{"formula": "Zn2SSe", "sg": "P3m1", "case": "at 1 GPa", "xc": "DFT (PBEsol)", "computed smallest direct gap [eV]": 1.526}
{"formula": "MgTe", "sg": "#166", "case": "-1% uniaxial strain along [11-20]", "measured": "unstrained MgTe (F-43m): band gap = 3.6 eV", "xc": "HSE06+D3", "computed smallest direct gap [eV]": 3.038, "energy relative to the unstrained cell [meV/atom]": 0.385, "uniaxial stress, positive in tension [GPa]": -0.364}
{"formula": "WZnO4", "sg": "#13", "case": "-1.2% uniaxial strain along [001]", "xc": "TASK", "computed smallest direct gap [eV]": 3.806}
{"formula": "InNaTe2", "sg": "#115", "xc": "HSE12s", "computed smallest direct gap [eV]": 1.474}
{"formula": "SrO2", "sg": "Immm", "case": "+1% uniaxial strain along [100]", "xc": "HSE06 hybrid DFT", "computed smallest direct gap [eV]": 4.420, "energy relative to the unstrained cell [meV/atom]": 0.389, "uniaxial stress, positive in tension [GPa]": 0.839}
{"formula": "MgCd2Zn3Te6", "sg": "P3m1", "xc": "GW (G₀W₀@r2SCAN)", "computed smallest direct gap [eV]": 1.989}
{"formula": "ordered Cd0.25Zn0.75Se0.75Te0.25", "sg": "#160", "case": "on the lattice of MgZn3Se3Te", "xc": "evGW0@r2SCAN", "computed smallest direct gap [eV]": 1.909}
{"formula": "MoZn3O6", "sg": "#146", "case": "+2% biaxial strain in the (0001) plane", "xc": "MGGAC", "computed smallest direct gap [eV]": 2.318}
{"formula": "Al3PAs2", "sg": "#186", "xc": "r2SCAN meta-GGA", "computed smallest direct gap [eV]": 2.375}
{"formula": "ordered Ga0.2In0.8N", "sg": "#87", "measured": "Ga0.2In0.8N (alloy, P63mc): band gap = 0.98 eV (film, 10 K, photoluminescence)", "xc": "HSE06 hybrid DFT", "computed smallest direct gap [eV]": 2.113}
{"formula": "Ag2InScO4", "sg": "P-3m1", "xc": "DFT (PBEsol)", "computed smallest direct gap [eV]": 1.564}
{"formula": "GeS2", "sg": "#122", "case": "+2.4% biaxial strain in the (110) plane", "xc": "HISS", "computed smallest direct gap [eV]": 4.518, "energy relative to the unstrained cell [meV/atom]": 4.240, "mean in-plane stress, positive in tension [GPa]": 1.169}